optB88-vdW gives Ti2MoAl2 intermetallic (Amm2) (remark: doubtful: it includes the strain energy of another functional's geometry) a formation energy of -0.25 eV atom⁻¹.
HSE03 gives CsIn5Bi2 intermetallic (P3m1) a cell volume per atom of 37.1 Å³ per atom.
PBEsol gives Ta2WZrC4 (tantalum tungsten zirconium carbide) (Cmmm) a lowest zone-centre optic mode frequency (negative when imaginary) of 77.56 cm⁻¹.
PBEsol predicts that Ca4LiB3N6 (Im-3m) (with the lattice vectors of LiSr4B3N6) (remark: doubtful: two programs disagree under PBEsol) has a lowest zone-centre optic mode frequency (negative when imaginary) of 51.05 cm⁻¹.
r2SCAN predicts that VCu3 (Pm-3m) (remark: without LO-TO splitting) has a highest Γ-point phonon frequency of 262 cm⁻¹.
WC predicts that Li4BaSb2 (lithium barium antimonide) (R-3m) (with the lattice vectors of Li4BaAs2) (remark: doubtful: the gap is so narrow that the bands may be crossed or inverted) has a calculated bandgap of 0.13 eV.
r2SCAN gives Zr2Tl intermetallic (I4/mmm) a density ρ of 9.296 g cm⁻³, a mean distance to the closest neighbouring atom of 3.097 Å, a cell length a of 3.627 Å, a cell length c of 10.51 Å and a mean distance d_avg of the 9 nearest atoms from the Zr site of 3.150 Å.
LC-ωPBE gives Mg3ZnO4 (Pmm2) (at 12 GPa) a calculated bandgap of 9.04 eV.
PET-OMat-S (machine-learned potential) gives SrPbWO6 (strontium lead tungsten oxide) (P312) a lowest zone-centre optic mode frequency (negative when imaginary) of 50.54 cm⁻¹.
r2SCAN+D3(BJ) gives InSbS3 (Pmn21) (on the lattice of BiSbS3) (remark: doubtful: a control may not isolate what it is meant to, or may not be quite as described) a mean distance to the closest neighbouring atom of 2.503 Å and an average distance from the In site to its first coordination shell of 2.876 Å.
MACE-MPA-0+D3(BJ) (machine-learned potential) predicts that CN (Pnnm) (ε_[010] = +1%, uniaxial) has a lowest zone-centre optic mode frequency (negative when imaginary) of 288.7 cm⁻¹.
HSE06 gives Na6K3As2P (Immm) (biaxially strained by +3% in the (010) plane, cell otherwise fixed) a mean distance to the closest neighbouring atom of 3.194 Å, a shortest center-to-vertex distance in the K coordination polyhedron of 3.196 Å and a longest K–X distance (X = first-shell neighbor) of 3.260 Å.
AM05 predicts that AlLaSn intermetallic (I4/mmm) (remark: doubtful: the average over energy may be far from the value at the Fermi level itself, and can even change the other way) has a density of states within about 0.2 eV of the Fermi energy of 0.620 states/eV per atom.
LDA gives GaMgAsO (Pca2_1) (remark: doubtful: it includes the strain energy of another functional's geometry) a formation energy of -1.42 eV atom⁻¹.
r2SCAN predicts that InGa4AlAs6 (indium gallium aluminum arsenide) (P3m1) has a density ρ of 5.082 g cm⁻³, a mean distance to the closest neighbouring atom of 2.472 Å, a cell length a of 4.046 Å, a cell length c of 20.06 Å and a mean distance d_avg of the 4 nearest atoms from the As site of 2.489 Å.
PET-MAD-S 1.6 (machine-learned potential) predicts that LiZnP (lithium zinc phosphide) (F-43m) (under an applied pressure of 12 GPa) has a cell volume per atom of 13.5 Å³ per atom. Experimentally, LiZnP (F-43m) at ambient pressure has a volume of 16.08 Å³/atom (diffraction).
MS1 predicts that Ag2GeCdCl6 (R3) has a harmonic average of the effective mass of holes over crystal directions of 1.724 m_e.
r2SCAN gives YAg2Ga2 intermetallic (Fmmm) a cell volume per atom of 19.6 Å³ per atom.
r2SCAN predicts that MgCN2 (R-3m) (ε_[0001] = +2%, uniaxial) has a ΔE vs. the undeformed cell of 4.972 meV/atom and a uniaxial stress (+ tensile, − compressive) of 7.531 GPa.
BLYP predicts that VCr2 (I4/mmm) has a density of states within about 0.2 eV of the Fermi energy of 0.565 states/eV per atom and an avg. Fermi velocity v_F of 5.209 10⁵ m/s.
PET-OMat-S (machine-learned potential) gives MgRh5 intermetallic (R32) (+2.4% (0001) biaxial strain) a lowest zone-centre optic mode frequency (negative when imaginary) of 73.09 cm⁻¹.
r2SCAN gives KBiSe2 (R3m) (at 3 GPa) a static dielectric constant κ of 28.9.
AM05 gives Sr2Ca2Bi2S (strontium calcium bismuth sulfide) (I4/mmm) (ε_[001] = -3%, uniaxial) a cell volume per atom of 32.6 Å³ per atom.
PBEsol predicts that Mg2MnHgTe4 (magnesium manganese mercury telluride) (P3m1) (remark: not the ground state) has a lowest zone-centre optic mode frequency (negative when imaginary) of 20.51 cm⁻¹.